Simulation summary

| Formula | Space group | observed | Theory | Calculated energy gap [eV] |
|---|---|---|---|---|
| rhombohedral CuScO2 | - | optical gap 3.88 eV (3-layer polytype, powder, UV-vis absorption spectra) | DFT-HSE06 | 3.63 |
| TaTi3Ru4 | Im-3m | - | DFT-HSE06 | 0.00 |